First-principles data

| compound | symmetry | system | expt. | method | remark | computed band gap [eV] |
|---|---|---|---|---|---|---|
| LiCdSeI | R3m | - | - | GW (G₀W₀@PBE) | - | 2.46 |
| BaMgPt2In | I-4m2 | - | - | r2SCAN | - | 0.00 |
| BaMg3O4 | Pm-3m | - | - | PBEsol | doubtful: the gap is so narrow that the bands may be crossed or inverted | 0.08 |
| WCu3 | P6_3/mmc | - | - | LDA | - | 0.00 |
| CdZn3O4 | P3m1 | - | CdZn3O4 (alloy, P63mc): band gap = 2.46 eV (film, near-band-edge luminescence) | HISS+SOC | - | 2.47 |
| Ra2ZnSO6 | Fm-3m | - | - | HSE06 | doubtful | 1.17 |
| ZnSeF | C2 | - | - | AM05+U | - | 1.52 |
| NaGaAs | C2/m | - | - | HSE06 | - | 0.64 |
| Ca2BiSb2 | Immm | - | - | PBEsol | - | 0.00 |
| Bi3SbSe2Te4 | R3m | - | - | HSE06+D3(BJ) | - | 0.65 |
| Rh3Al | P6_3/mmc | on the lattice of Rh3In | - | HSE06 | - | 0.00 |
| SnMoS2Se2 | P3m1 | - | - | rVV10 | - | 0.00 |
| Ga2AlB2P5 | R3m | on the lattice of Ga2AlB2As5 | - | r2SCAN0+SOC | - | 2.26 |
| C2ClNO | P-1 | - | - | SCAN+rVV10 | - | 3.50 |
| PbGeSiN4 | Imma | - | - | HSE06 | - | 1.26 |
| NbSi5C6 | P3m1 | - | - | HSE06 | - | 0.00 |
| Ta2NbV2N5 | P3m1 | - | - | TM | - | 0.00 |
| GaAsSiSe | P3m1 | - | - | evGW@r2SCAN | - | 1.67 |
| KAgO2 | C2/c | +1% biaxial strain in the (001) plane | - | HSE06 | - | 2.88 |
| Hf3ZrPd2 | P4mm | - | - | HSE06 | - | 0.00 |
| ScAl3N4 | Amm2 | - | - | GLLB-SC | - | 5.35 |
| Ba5V4O15 | P-3m1 | - | - | N12-SX | - | 2.66 |
| HgMg3Se3Te | P3m1 | -2.4% biaxial strain in the (11-20) plane | - | HSE06 | - | 1.29 |
| HfGeO4 (hafnium germanate) | Pmn2_1 | - | - | r2SCAN | - | 2.94 |